Formula, Symmetry, System, observed, Theory, Remark, Result
rock-salt TiC, Fm-3m, +1.6% biaxial strain in the (110) plane, -, DFT-PBEsol, -, frequency of the lowest Γ-point optical mode (negative values denote imaginary frequencies) 498.7 1/cm; λ 0.203; electron mean free path at 300 K 20.34 nm
In2NSb, "R3m, #160", on the lattice of In2NAs, -, DFT-PBEsol, -, c-axis resistivity scaling figure of merit (ρ0λ) 36.81 10⁻¹⁶ Ω m²
Al, Fm-3m, -, "C44 = 28.34 GPa (single crystal, 300 K), Poisson's ratio = 0.33 (fcc), longitudinal speed of sound = 6.42 km/s (approximate), transverse speed of sound = 3.04 km/s (polycrystal, 295 K), Debye temperature = 398 K (representative value)", DFT-PBEsol, -, elastic stiffness coefficient c44 38.97 GPa; ν (Hill average) 0.317; polycrystalline longitudinal sound velocity 6.839 km/s; transverse acoustic velocity vT in polycrystalline form 3.544 km/s; Debye characteristic temperature from elastic data 467.0 K
ordered Ga0.5Al0.5N, "P3m1, #156", -, -, DFT-PBEsol, -, Debye characteristic temperature from elastic data 726.3 K
Al3P2As, Imm2, -, -, TPSS, doubtful, electron effective mass 0.32 m0
Al3Ag, "P4/mmm, #123", on the lattice of Ru3Ag, -, DFT-PBEsol, -, average nearest-neighbor distance 2.687 angstrom; average nearest-neighbor distance at the 12-coordinate Al site 2.718 angstrom
Ta, Im-3m, +3% biaxial strain in the (001) plane, -, optB88-vdW, -, basal-plane ρλ 4.564 10⁻¹⁶ Ω m²; c-axis resistivity scaling figure of merit (ρ0λ) 3.846 10⁻¹⁶ Ω m²; mean in-plane stress (negative in compression) 5.110 GPa
WIr2Cu, "P4/mmm, #123", -, -, DFT-PBEsol, -, mean density of states in a window of roughly ±0.2 eV centred on EF 0.781 states/eV per atom; average Fermi velocity 5.320 10⁵ m/s; Voigt–Reuss–Hill shear modulus 140.4 GPa; polycrystalline Young's modulus (Hill) 362.9 GPa; elastic stiffness coefficient c11 534.9 GPa; elastic stiffness coefficient c12 134.6 GPa
rock-salt lutetium monosulfide, "Fm-3m, #225", -, volume = 19.12 Å³/atom (diffraction), DFT-PBE, -, average volume per atom 19.5 Å3/atom
Zr3Al, "Pm-3m, #221", -, -, DFT-PBEsol, -, mean density of states in a window of roughly ±0.2 eV centred on EF 0.720 states/eV per atom; average Fermi velocity 3.411 10⁵ m/s; direction-averaged Drude plasma frequency 3.801 eV; direction-averaged ρλ 14.51 10⁻¹⁶ Ω m²
beta-PbO2, P42/mnm, -, formation enthalpy = -277 kJ/mol (tetragonal), DFT-PBE, doubtful: it includes the strain energy of another functional's geometry, enthalpy of formation -0.83 eV atom⁻¹
WC-type molybdenum mononitride, "P-6m2, #187", -, MoN (phase not stated): formation enthalpy = -70 kJ/mol, DFT-PBE, -, enthalpy of formation -0.55 eV atom⁻¹